Relaxed structures from a DFT study of interstitial Ni in InP (F-43m)

They can include metastable forms, forms that only their symmetry keeps from distorting, and reference structures, such as a clean host or a free molecule. Many lattices were held, and may come from another functional.

A supercell with the defect (32 In, 1 Ni and 32 P atoms, charge +1, net moment 1 μB), relaxed in r2SCAN:
65
Lattice="0 11.8937 0 -11.8937 0 0 0 0 11.8937" pbc="T T T"
In -5.914 0.001 0.012
In -5.955 5.946 0.002
In -11.892 5.977 0.009
In -0.021 0.036 0.166
P -10.379 1.517 1.539
P -4.428 1.499 1.474
P -7.438 4.453 1.482
P -1.461 4.462 1.484
P -4.466 7.43 1.48
P -10.398 7.458 1.479
P -7.435 10.435 1.485
P -1.51 10.373 1.506
In -8.908 0.001 3.006
In -2.982 -0.001 2.979
In -5.951 2.971 2.969
In 0.001 2.989 3.005
In -8.918 5.946 2.965
In -2.987 5.931 2.957
In -5.964 8.912 2.956
In 0 8.905 2.986
P -1.502 7.417 4.443
P -4.481 10.402 4.439
P -7.445 1.498 4.491
P -1.491 1.483 4.455
P -10.404 4.467 4.48
P -4.466 4.452 4.454
P -7.439 7.43 4.454
P -10.411 10.401 4.457
In -5.941 -0.001 5.937
In -2.986 2.957 5.933
In -5.963 5.932 5.933
In -0.01 5.958 5.938
In -8.936 8.906 5.934
In -3.008 8.895 5.912
In -0.032 11.861 5.924
In -8.93 2.992 5.986
P -4.464 1.483 7.429
P -1.511 4.469 7.409
P -10.412 7.429 7.427
P -4.477 7.417 7.419
P -7.414 10.373 7.41
P -1.522 10.374 7.397
P -10.463 1.424 7.484
P -7.436 4.462 7.459
In -8.754 0.036 8.899
In -5.915 2.989 8.92
In -11.885 3.11 8.928
In -8.911 5.977 8.922
In -2.981 5.957 8.911
In -5.935 8.905 8.92
In -0.036 8.896 8.883
In -2.995 11.861 8.888
Ni -11.36 0.432 9.453
P -1.436 1.424 10.35
P -10.468 10.455 10.346
P -7.38 1.517 10.434
P -10.383 4.502 10.431
P -4.44 4.467 10.41
P -1.492 7.43 10.401
P -7.441 7.458 10.415
P -4.463 10.401 10.403
In -8.924 2.969 11.89
In -2.933 2.992 11.884
In -2.986 8.906 11.877
In -8.921 8.964 11.893

A supercell with the defect (108 In, 1 Ni and 108 P atoms, charge +1, net moment 1 μB), relaxed in r2SCAN:
217
Lattice="0 17.8406 0 -17.8406 0 0 0 0 17.8406" pbc="T T T"
In -11.852 0.004 0.023
In -14.862 2.978 0.002
In -8.908 2.977 0.004
In -2.932 2.96 0.016
In -5.927 5.932 -0.002
In -17.837 5.988 0.023
In -11.888 5.952 0.005
In -14.864 8.932 0.004
In -8.92 8.92 -0.001
In -2.974 8.926 0.001
In -11.908 11.914 -0.002
In -5.95 11.89 -0.001
In -14.879 14.908 0.016
In -8.915 14.866 0.001
In -17.83 0.01 0.14
P -16.326 1.514 1.532
P -10.387 1.498 1.504
P -4.444 1.477 1.474
P -13.378 4.463 1.488
P -7.422 4.461 1.487
P -1.462 4.459 1.488
P -10.404 7.436 1.49
P -4.454 7.43 1.483
P -16.343 7.453 1.504
P -13.38 10.419 1.487
P -7.435 10.405 1.485
P -1.485 10.409 1.487
P -16.364 13.397 1.474
P -10.411 13.387 1.483
P -4.462 13.378 1.485
P -1.509 16.331 1.501
P -13.381 16.379 1.488
P -7.431 16.355 1.487
In -14.85 0.004 3.012
In -8.909 -0.001 2.984
In -2.982 -0.001 2.991
In -17.836 2.99 3.012
In -11.889 2.981 2.979
In -5.935 2.971 2.968
In -8.915 5.948 2.973
In -2.974 5.942 2.972
In -14.86 5.952 2.979
In -11.893 8.925 2.973
In -5.949 8.915 2.968
In -0.001 8.931 2.984
In -14.869 11.905 2.968
In -8.925 11.892 2.969
In -2.977 11.89 2.972
In -11.898 14.867 2.972
In -5.95 14.863 2.972
In -0.001 14.859 2.991
P -13.368 1.498 4.477
P -7.425 1.491 4.461
P -1.487 1.485 4.466
P -16.343 4.473 4.477
P -10.403 4.465 4.462
P -4.456 4.456 4.459
P -13.376 7.437 4.462
P -7.432 7.433 4.459
P -1.484 7.428 4.456
P -16.35 10.415 4.461
P -10.408 10.408 4.459
P -4.463 10.402 4.454
P -13.384 13.385 4.459
P -7.439 13.378 4.455
P -1.492 13.374 4.463
P -4.466 16.348 4.463
P -16.356 16.353 4.466
P -10.412 16.356 4.456
In -8.922 2.973 5.949
In -5.949 5.943 5.944
In -14.867 8.918 5.949
In -8.923 8.918 5.944
In -2.978 8.912 5.939
In -11.897 11.891 5.944
In -5.954 11.886 5.938
In -0.002 11.89 5.948
In -8.928 14.862 5.939
In -2.981 14.86 5.947
In -5.95 17.838 5.948
In -11.886 0.001 5.956
In -14.862 2.978 5.96
In -2.974 2.973 5.953
In -11.891 5.949 5.95
In 0.001 5.954 5.956
In -14.867 14.866 5.953
In -0.002 17.838 5.954
P -16.354 1.486 7.435
P -10.411 1.492 7.443
P -4.464 1.486 7.431
P -13.378 4.463 7.443
P -7.435 4.459 7.433
P -1.484 4.46 7.436
P -16.349 7.43 7.444
P -10.407 7.433 7.435
P -4.462 7.428 7.43
P -13.381 10.405 7.433
P -7.438 10.403 7.43
P -1.49 10.398 7.424
P -16.354 13.376 7.431
P -10.412 13.378 7.43
P -4.469 13.372 7.426
P -1.492 16.348 7.43
P -13.381 16.356 7.436
P -7.443 16.351 7.424
In -8.918 -0.001 8.915
In -11.903 2.973 8.935
In -5.949 2.973 8.917
In -0.003 2.969 8.919
In -14.867 5.937 8.935
In -8.924 5.943 8.92
In -2.976 5.945 8.917
In -11.897 8.916 8.92
In -5.954 8.912 8.914
In 0 8.922 8.915
In -14.867 11.891 8.917
In -8.928 11.887 8.914
In -2.985 11.877 8.906
In -11.895 14.865 8.917
In -5.963 14.855 8.906
In -0.012 14.853 8.91
In -14.871 17.838 8.918
In -2.988 17.828 8.909
P -13.401 1.483 10.427
P -7.435 1.487 10.402
P -1.499 1.481 10.393
P -16.357 4.439 10.428
P -10.409 4.458 10.413
P -4.462 4.459 10.404
P -13.383 7.432 10.413
P -7.438 7.428 10.406
P -1.49 7.437 10.399
P -16.354 10.405 10.402
P -10.412 10.403 10.406
P -4.468 10.398 10.402
P -13.381 13.379 10.405
P -7.443 13.373 10.401
P -1.497 13.363 10.39
P -16.36 16.342 10.393
P -4.477 16.343 10.39
P -10.403 16.351 10.399
In -11.873 0.009 11.879
In -14.873 2.968 11.934
In -8.912 2.976 11.892
In -2.987 2.956 11.88
In -11.897 5.943 11.895
In -5.949 5.945 11.891
In -17.832 5.967 11.879
In -14.865 8.928 11.892
In -8.928 8.912 11.891
In -2.979 8.918 11.889
In -11.896 11.891 11.891
In -5.962 11.878 11.885
In -0.011 11.883 11.88
In -3.007 14.834 11.862
In -14.885 14.853 11.88
In -8.923 14.862 11.889
In -5.958 17.829 11.879
In -0.039 17.801 11.856
P -1.507 4.483 13.347
P -13.357 16.334 13.347
P -1.521 16.319 13.346
P -16.419 1.421 13.429
P -10.398 1.487 13.379
P -4.473 1.48 13.368
P -13.382 4.458 13.401
P -7.429 4.46 13.384
P -16.353 7.443 13.379
P -10.411 7.429 13.384
P -4.465 7.433 13.379
P -13.381 10.412 13.384
P -7.443 10.397 13.38
P -1.492 10.403 13.376
P -16.361 13.368 13.369
P -10.407 13.375 13.379
P -4.478 13.363 13.372
P -7.437 16.349 13.376
In -0.035 14.835 14.831
In -3.005 17.806 14.83
In -11.855 2.994 14.867
In -5.946 2.967 14.866
In -0.018 3.141 14.905
In -14.847 5.986 14.867
In -8.91 5.955 14.867
In -2.98 5.96 14.87
In -11.886 8.931 14.867
In -5.951 8.92 14.867
In -0.002 8.927 14.865
In -14.873 11.895 14.866
In -8.92 11.89 14.868
In -2.987 11.883 14.857
In -11.88 14.86 14.87
In -5.957 14.854 14.857
In -14.699 17.823 14.905
In -8.913 17.838 14.865
Ni -17.307 0.532 15.307
P -1.434 1.426 16.286
P -1.498 13.369 16.347
P -4.471 16.343 16.347
P -16.413 16.406 16.287
P -13.322 1.518 16.386
P -7.431 1.485 16.354
P -4.427 4.429 16.351
P -16.323 4.518 16.386
P -10.389 4.474 16.364
P -7.421 7.428 16.36
P -1.486 7.439 16.353
P -13.367 7.451 16.364
P -16.355 10.409 16.354
P -10.412 10.419 16.36
P -4.464 10.404 16.354
P -13.411 13.413 16.351
P -7.436 13.377 16.354
P -10.401 16.354 16.353
In -0.005 11.892 17.836
In -2.987 14.854 17.825
In -5.948 17.835 17.836

A supercell with the defect (32 In, 1 Ni and 32 P atoms, charge +1, net moment 1 μB), relaxed in HSE06 with r2SCAN's correction to the forces for the k-mesh:
65
Lattice="0 11.8446 0 -11.8446 0 0 0 0 11.8446" pbc="T T T"
In -5.931 5.918 0.006
In -0.002 5.937 0.003
In -8.849 8.886 0.013
In -5.902 11.843 0.007
In -0.049 0.019 0.166
P -10.347 1.501 1.519
P -4.416 1.491 1.461
P -7.41 4.434 1.475
P -1.463 4.449 1.483
P -10.36 7.419 1.468
P -4.45 7.398 1.48
P -1.514 10.322 1.516
P -7.398 10.386 1.484
In -2.975 0.004 2.97
In -5.923 2.959 2.953
In -0.003 2.969 2.982
In -8.881 5.924 2.952
In -2.971 5.916 2.957
In -11.842 8.863 2.978
In -5.93 8.879 2.957
In -8.88 11.843 2.984
P -1.487 1.482 4.436
P -4.447 4.437 4.434
P -10.368 4.454 4.448
P -7.407 7.401 4.435
P -1.489 7.393 4.438
P -10.363 10.356 4.438
P -4.453 10.365 4.432
P -7.409 1.488 4.458
In -5.918 -0.001 5.917
In -2.976 2.95 5.911
In -8.862 3.011 5.925
In -5.927 5.919 5.911
In -0.01 5.927 5.924
In -8.897 8.868 5.912
In -2.978 8.874 5.905
In -0.021 11.823 5.893
P -10.387 1.459 7.4
P -4.445 1.479 7.399
P -7.395 4.453 7.423
P -1.509 4.452 7.384
P -10.366 7.398 7.399
P -4.446 7.398 7.39
P -7.379 10.328 7.379
P -1.493 10.354 7.389
In -8.729 0.05 8.825
In -5.9 2.971 8.884
In -11.835 3.064 8.864
In -8.883 5.938 8.887
In -2.972 5.931 8.878
In -0.029 8.847 8.864
In -5.909 8.867 8.885
In -2.99 11.822 8.868
Ni -11.361 0.31 9.365
P -1.461 1.438 10.345
P -10.404 10.373 10.348
P -7.366 1.505 10.382
P -10.352 4.463 10.376
P -4.437 4.456 10.361
P -7.4 7.41 10.363
P -1.491 7.396 10.365
P -4.445 10.356 10.364
In -8.892 2.955 11.843
In -2.948 3.004 11.838
In -2.978 8.867 11.838

A supercell with the defect (32 In, 1 Ni and 32 P atoms, charge +1, net moment 1 μB), relaxed in PBEsol with r2SCAN's correction to the forces for the k-mesh:
65
Lattice="0 11.8636 0 -11.8636 0 0 0 0 11.8636" pbc="T T T"
In -5.895 0 0.016
In -5.941 5.925 0.007
In 0 5.968 0.015
In -11.862 0.025 0.161
P -10.348 1.515 1.541
P -4.412 1.498 1.469
P -7.421 4.441 1.479
P -1.456 4.445 1.472
P -10.367 7.447 1.473
P -4.453 7.41 1.474
P -7.418 10.409 1.474
P -1.504 10.35 1.496
In -2.981 5.907 2.947
In -5.954 8.885 2.946
In -5.938 2.959 2.963
In -0.002 2.981 3.001
In -8.901 5.928 2.961
In -0.004 8.883 2.977
In -8.883 11.861 3.003
In -2.976 11.858 2.97
P -1.489 1.478 4.441
P -4.455 4.439 4.443
P -7.422 7.411 4.443
P -1.496 7.39 4.426
P -10.385 10.374 4.445
P -4.473 10.373 4.422
P -7.423 1.493 4.482
P -10.374 4.449 4.474
In -2.981 2.945 5.921
In -5.954 5.91 5.922
In -0.011 5.935 5.927
In -8.918 8.882 5.923
In -3.009 8.858 5.889
In -0.039 11.825 5.913
In -5.927 11.856 5.925
In -8.917 2.962 5.986
P -4.452 1.475 7.41
P -7.421 4.445 7.44
P -1.507 4.453 7.393
P -10.388 7.409 7.409
P -4.471 7.394 7.4
P -1.527 10.337 7.366
P -7.403 10.352 7.393
P -10.454 1.412 7.473
In -8.739 0.034 8.898
In -5.899 2.98 8.897
In -11.852 3.102 8.918
In -2.975 5.939 8.894
In -8.89 5.959 8.9
In -5.925 8.883 8.901
In -0.041 8.879 8.86
In -2.983 11.822 8.864
Ni -11.313 0.477 9.402
P -1.412 1.398 10.313
P -10.456 10.447 10.306
P -7.354 1.516 10.412
P -10.354 4.499 10.411
P -4.424 4.451 10.384
P -7.422 7.439 10.388
P -1.488 7.412 10.373
P -4.451 10.374 10.375
In -2.91 2.961 11.84
In -2.978 8.884 11.848
In -8.91 8.953 11.85
In -8.905 2.958 11.86
